Calculated properties

fluorite-type PtSn2 by DFT-PBEsol => cell volume per atom 22.4 Å3/atom [experiment: volume 22.19 Å³/atom (diffraction)]
CaCuSe2 [P4/mmm] by DFT-r2SCAN => formation energy -1.05 eV/atom